Computed values

[r2SCAN+U] TlCu3Ni3Ga(P2O7)4 [P1]: formation energy from the elements = -2.02 eV per atom
[r2SCAN+rVV10] Cs7Ca2H11 [C2/m]: average volume per atom = 26.0 Å³/atom
[an optimally tuned hybrid (PBE-based)] BeGaN3Si [P21, no. 4]: tuned short-range exact-exchange mixing parameter = 29.1 %, Wannier spread Ω of the orbital used for tuning = 1.29 Å²
[r2SCAN+U+rVV10] pyrochroite manganese hydroxide [P-3m1, no. 164]: largest atom-resolved magnetic moment = 4.29 Bohr magnetons, μ_0M_s = 0.00 T, energy advantage of parallel spin alignment over the best alternative arrangement = -3 meV per magnetic atom; vs experiment: ordered moment = 4.95 μB (powder, for Mn, low-temperature magnetic structure determination)
[r2SCAN+rVV10] AgCsS3Zr(1 1 0) surface [P21/m, no. 11]: surface energy γ = 0.51 J m-2
[r2SCAN+rVV10] Ir2AsP3 [P21]: formation energy from the elements = -0.76 eV per atom
[r2SCAN] Ba11As4Se5 [Cc]: formation energy from the elements = -1.82 eV per atom
[HSE06 with spin-orbit coupling where it matters, averaged at 300 K, over all directions] galena (lead(II) sulfide) [Fm-3m, no. 225]: ⟨m_h*⟩ (HSE06) = 0.10 m_0; vs experiment: hole mass = 0.1 m_e (halite, density-of-states)
[r2SCAN] Ca3Cu4Zn4 [I-43m], (321) surface: surface energy γ = 1.06 J m-2
[HSE06] In3LuO9Y2 [P63cm, no. 185]: average volume per atom = 13.8 Å³/atom
[r2SCAN] Ba2MgSnTe4 [P2/m]: average volume per atom = 36.5 Å³/atom
[r2SCAN] PdSnTh [F-43m, no. 216]: bulk modulus B = 105 GPa
[r2SCAN] Al3Sb3Te2Zn2 [C2, no. 5]: ε_static (point-charge screening) = 11.6
[r2SCAN] BaP2Re2 [I4/mmm, no. 139]: calculated density = 9.28 g/cm³, energy relative to competing phases = 48 meV atom⁻¹, cohesive energy E_c = 5.41 eV per atom, total DOS at the Fermi energy = 0.62 per eV per atom
[HSE06+D3] silver thiogallate (AgGaS2) [Pna21, no. 33]: average volume per atom = 20.9 Å³/atom; vs experiment: AgGaS2 (I-42d): volume = 21.15 Å³/atom (diffraction)
[r2SCAN] Pd3Se8 [R-3]: average volume per atom = 21.5 Å³/atom